DFT results

| Formula | Symmetry | Case | lab value | Method | Remark | Volume [Å³/atom] |
|---|---|---|---|---|---|---|
| Pb6HgZnS8 | P2/m | - | - | SevenNet-l3i5 (machine-learned potential) | - | 27.4 |
| Tm2Fe17B3 | R-3m | - | - | PBE | - | 12.3 |
| Ta2WMoSi8 | Cmm2 | -3% biaxial strain in the (100) plane | - | PBE | - | 13.5 |
| Sc2In2AlN5 | C2/m | -0.75% uniaxial strain along [010] | - | CHGNet 0.3.0 (machine-learned potential) | - | 11.5 |
| Al3NSb2 | P3m1 | - | - | SCAN | - | 22.3 |
| B2 ZnAg | - | - | volume 15.72 Å³/atom (diffraction) | PBEsol | - | 15.1 |
| MoSTe | P-3m1 | +0.8% biaxial strain in the (0001) plane | - | LDA | - | 20.9 |
| PdPtSbI | P3m1 | - | - | r²SCAN | - | 23.1 |
| Cu2InAlSe4 | I-4 | - | - | PBEsol | - | 22.6 |
| SrAlGeH | P3m1 | - | - | SCAN | - | 19.4 |
| Co2Si | Pnma | no spin | Co2Si (Pnma): volume 10.89 Å³/atom (diffraction) | PBE | - | 10.6 |
| YSc4GaN6 | Cmmm | +0.8% biaxial strain in the (010) plane | - | PET-MAD-S 1.6 (machine-learned potential) | - | 11.8 |
| ordered Hf0.5Ti0.5Si2 | Amm2 | +2% uniaxial strain along [001] | - | SevenNet-0 (machine-learned potential) | - | 15.7 |
| Sc8AlInN10 | R-3m | at 6 GPa | - | PET-OMAD-S+D3(BJ) (machine-learned potential) | - | 10.4 |
| MgZn3S4 | Pm | -1.2% uniaxial strain along [010] | - | RPBE | - | 22.0 |
| Li2C3 | C2/m | - | - | LDA | - | 9.1 |
| ordered Sn0.25Ge0.375Si0.375 | Pm | - | - | PBE | - | 25.4 |
| ordered Mg0.75Zn0.25O | Cmmm | - | - | PBEsol | - | 9.4 |
| ScAlBN3 | P3m1 | - | - | PBE | - | 10.4 |
| LiPd3 | Pm-3m | - | - | PBEsol | - | 13.9 |
| MnRuPd2 | Pmmm | - | - | PBE | not the ground state | 14.6 |
| TiCl4 (tetrachlorotitanium) | P2/c | - | TiCl4 (P21/c): volume 29.62 Å³/atom (150 K, diffraction) | optB88-vdW | - | 24.6 |
| Ba2SrTi3O9 | Pmm2 | - | - | SevenNet-l3i5 (machine-learned potential) | - | 13.1 |
| HfZr2Ta3N6 | Pmm2 | - | - | PET-MAD-S 1.6 (machine-learned potential) | - | 11.4 |
| In2Cu | Fm-3m | +0.8% uniaxial strain along [001] | - | LDA | - | 20.0 |
| pyrite-type palladium diantimonide | - | - | volume 22.45 Å³/atom (diffraction) | PET-MAD-S 1.6 (machine-learned potential) | - | 23.3 |
| Sr2SnPbO6 | Fm-3m | - | - | r²SCAN | - | 14.3 |
| LaZn2 | Imma | at 6 GPa | LaZn2 (Imma) at ambient pressure: volume 23.00 Å³/atom (diffraction) | r²SCAN | - | 19.8 |
| LuOs3B2 | P6/mmm | +0.8% biaxial strain in the (10-10) plane | unstrained LuOs3B2 (P6/mmm): volume 13.16 Å³/atom (diffraction) | r²SCAN | - | 13.2 |
| HfTa3C4 | Pm-3m | - | - | vdW-DF-cx | - | 11.3 |
| Nb4TiCN4 | R3m | at 2.5 GPa | - | PET-OMat-S (machine-learned potential) | - | 10.8 |
| Ba2TiSnO6 | P4/mmm | - | - | PBEsol+U | - | 13.6 |